Q: What does DFT-PBEsol give for orthorhombic Cd<sub>2</sub>MnSeTe<sub>2</sub> in #44 (-2% equibiaxial strain in (001)) (remark: doubtful: the gap is so narrow that the bands may be inverted)?
A: The CBM effective mass is 0.04 m_0.

Q: What does CHGNet 0.3.0 (machine-learned potential) give for AgNi in P4/mmm (-2.4% uniaxial strain along [001])?
A: The E<sub>strain</sub> is 2.055 meV per atom and the stress along the uniaxial loading direction (positive for tension) is -1.835 GPa.

Task: estimate the rev-vdW-DF2 result for PtPdSi in F-43m (+3% uniaxial strain along [001]).
Answer: atomic volume 15.6 A^3/atom

Task: estimate the MACE-MPA-0+D3(BJ) (machine-learned potential) result for hexagonal Y<sub>4</sub>As<sub>2</sub>O<sub>3</sub> in #187.
Answer: ΔE<sub>f</sub> -2.40 eV atom⁻¹

Q: What does DFT-PBEsol give for trigonal NaMgGa<sub>2</sub>Ge<sub>2</sub> in #156?
A: The atomic volume is 19.3 A^3/atom.

Q: What does GFN1-xTB (tight binding) give for a nanosheet of PtSe<sub>2</sub> (platinum diselenide) (ε<sub>biax</sub> = -1.5% in plane)?
A: The min. optical phonon freq. at Γ (imag. as negative) is 144.7 cm⁻¹.

Task: estimate the RPBE result for hexagonal Zr<sub>6</sub>FeTe<sub>2</sub> in #189.
Answer: near-Fermi-level density of states (DOS, window half-width ≈ 0.2 eV) 0.852 states/eV per atom

Q: What does DFT-PBE give for cubic MgZnAl<sub>4</sub>Te<sub>8</sub> in #216?
A: The ΔE<sub>f</sub> is -0.45 eV atom⁻¹.

Q: What does DFT-PBE give for Y2AlN3 in C2/m (on the lattice of Sc2AlN3)?
A: The compression modulus is 358 GPa.

Q: What does DFT-PBEsol give for Sc4InN5 in C2/m?
A: The reciprocal of the direction-averaged inverse hole effective mass is 0.499 m_0.

Q: What does DFT-PBEsol give for Cd4Zn2SSe5 in P3m1 (-1.5% biaxial strain in the (0001) plane)?
A: The CBM effective mass is 0.07 m_0.

Experiment gives unstrained ZrO2 (P21/c) a band gap of 5.5 eV.
Q: What does HSE06@PBE give for monoclinic ZrO2 in P21/c (+0.75% biaxial strain in the (001) plane)?
A: The calculated energy band gap is 5.55 eV.

Q: What does DFT-PBE give for rhombohedral K<sub>4</sub>ScTaCl<sub>12</sub> in #166?
A: The reciprocal of the direction-averaged inverse hole effective mass is 2.416 m_0.

When TaN (hcp) is measured, the Young's modulus is 575.6 GPa.
Q: What does DFT-PBE give for hexagonal TaN (tantalum nitride) in #186?
A: The near-Fermi-level density of states (DOS, window half-width ≈ 0.2 eV) is 0.214 states/eV per atom, the mean Fermi velocity ⟨v<sub>F</sub>⟩ is 3.087 10⁵ m/s, the G<sub>Hill</sub> is 70.36 GPa, the VRH Young's modulus is 192.9 GPa, the c<sub>11</sub> is 316.9 GPa and the c<sub>12</sub> is 169.8 GPa.

Task: estimate the RPBE result for hexagonal TaWCo<sub>6</sub> in #187 (-3.6% equibiaxial strain in (11-20)).
Answer: near-Fermi-level density of states (DOS, window half-width ≈ 0.2 eV) 0.909 states/eV per atom

Task: estimate the DFT-r2SCAN result for MgAl in R-3m (remark: doubtful).
Answer: mean Fermi velocity ⟨v<sub>F</sub>⟩ 12.50 10⁵ m/s

Task: estimate the DFT (LDA) result for Mo4FeSe8 in F-43m.
Answer: calculated energy band gap 0.00 eV

Task: estimate the PBE+D3(BJ) result for trigonal Li<sub>2</sub>Ca<sub>2</sub>Mg<sub>2</sub>O<sub>5</sub> in #164.
Answer: atomic volume 10.5 A^3/atom

When BP (F-43m) is measured, the volume is 11.68 Å³/atom (diffraction).
Task: estimate the DFT (LDA) result for hexagonal BP (boron phosphide) in #187.
Answer: atomic volume 15.5 A^3/atom

Q: What does DFT-PBEsol give for Si2P2O in Cmc21?
A: The atomic volume is 18.0 A^3/atom.

Q: What does PET-MAD-S 1.6 (machine-learned potential) give for TiNbCo4 in F-43m (-1.5% biaxial strain in the (110) plane)?
A: The E<sub>strain</sub> is 6.652 meV per atom and the avg. in-plane stress (+ = tension) is -6.092 GPa.

When unstrained SnO2 (rutile, P42/mnm) is measured, the highest zone-centre phonon is 776 cm⁻¹ (single crystal, B2g, Raman).
Task: estimate the PET-MAD-S 1.6 (machine-learned potential) result for tetragonal rutile tin dioxide (+1% equibiaxial strain in (001)) (remark: without LO-TO splitting).
Answer: maximum zone-center phonon frequency (no LO-TO splitting) 742 cm⁻¹

Task: estimate the DFT-PBE result for orthorhombic TiNbN<sub>2</sub> in #74.
Answer: calculated density 6.858 g cm⁻³, average nearest-neighbor distance 2.148 Å, lattice parameter a 6.122 Å, lattice parameter b 8.683 Å and lattice constant c 6.150 Å

In experiments on NaBr (Fm-3m), the volume is 26.65 Å³/atom (305 K, diffraction).
Q: What does CHGNet 0.3.0 (machine-learned potential) give for rock-salt sodium bromide in #225?
A: The atomic volume is 27.7 A^3/atom.